| Crystal | Symmetry | System | measured | Functional | Remark | Result |
|---|---|---|---|---|---|---|
| rutile tin dioxide (1 0 1) surface | No. 136 | 10.7 Å thick film | bulk SnO2 (P42/mnm): band gap = 3.5 eV (approximate) | r²SCAN | - | calculated min. direct gap 1.291 eV |
| PbZrF6 (lead hexafluorozirconate) | No. 67 | (1 1 0) surface plane, 15.6 Å thick film | - | HSE | - | calculated min. direct gap 6.690 eV |
| SrY2F8 | C2 | (001) surface, 5.1 Å film | - | HSE12 | - | calculated min. direct gap 9.143 eV |
| scheelite calcium tungstate (1 0 1) surface | - | 14.2 Å thick film | - | HISS | - | calculated min. direct gap 6.693 eV |
| CdHg2S3 | Imm2 | (010) surface, 12.4 Å film | - | HISS | - | calculated min. direct gap 1.948 eV |
| CuBiO3 (0 0 1) surface | No. 14 | 16.7 Å thick film | - | PBEsol+U | - | calculated min. direct gap 0.683 eV |
| Rb2LiAs (0 1 0) surface | No. 63 | 20.5 Å thick film | - | GGA-PBEsol | doubtful: the gap is so narrow that the bands may be crossed or inverted | calculated min. direct gap 0.053 eV |
| TlHF2 | No. 140 | - | - | vdW-DF3-opt2 | - | calculated min. direct gap 3.608 eV |
| Pb2Cd2SnSe5 (11-20) surface | No. 166 | 8.4 Å thick film | - | LDA | - | calculated min. direct gap 0.873 eV |
| ordered Si0.5Ge0.5 | No. 69 | - | - | HSEsol | - | calculated min. direct gap 0.688 eV |
| ScNbO4 | C2/c | - | ScNbO4 (monoclinic wolframite-type, P2/c): band gap = 4.8 eV (powder, UV-vis diffuse reflectance) | r2SCAN+D3(BJ) | - | calculated min. direct gap 3.947 eV |
| ZrS2 | R-3m | - | - | r2SCAN+D3(BJ) | - | calculated min. direct gap 1.878 eV |
| Ag2CdSiSeTe3 (0 1 0) surface | No. 8 | 17.5 Å thick film | - | HISS+SOC | - | calculated min. direct gap 1.615 eV |
| Ag2BrI | P63mc | - | - | r2SCAN+D3(BJ) | - | calculated min. direct gap 1.508 eV |
| Rb2NiBr4Cl2 | No. 139 | - | - | HSE | - | calculated min. direct gap 1.051 eV |
| B3NPAs (0 1 0) surface | No. 8 | 7.4 Å thick film | - | r2SCAN+D4 | - | calculated min. direct gap 1.535 eV |
| LaTiAlGe2 (1 0 0) surface | No. 119 | 4.1 Å thick film | - | HSE | - | calculated min. direct gap 0.435 eV |
| MgBiS2Br | C2/m | - | - | HISS | - | calculated min. direct gap 3.494 eV; harmonic average of the effective mass of holes over crystal directions 1.456 m₀ |
| Ca2Cu2AsSb | P-6m2 | (11-20) surface, 6.4 Å film | - | HSEsol | - | calculated min. direct gap 1.004 eV |
| MgHg2Te3 (0 1 0) surface | No. 9 | 6.9 Å thick film | - | MS-B86bl | - | calculated min. direct gap 1.324 eV |
| PbO2 (lead dioxide) | - | (010)-cut slab, film thickness ~15 Å | - | HSE | - | calculated min. direct gap 1.116 eV |
| HfSSe | No. 8 | two-dimensional crystal, 2L | - | HSE06+D3 | - | calculated min. direct gap 1.568 eV |
| Mg2C3 (magnesium sesquicarbide) | No. 12 | (1 0 0) surface plane, 9.3 Å thick film | - | N12-SX | - | calculated min. direct gap 1.859 eV |
| YNbIr2Sb2 | Pmn21 | (010) surface, 9.0 Å film | - | HSE | - | calculated min. direct gap 0.443 eV |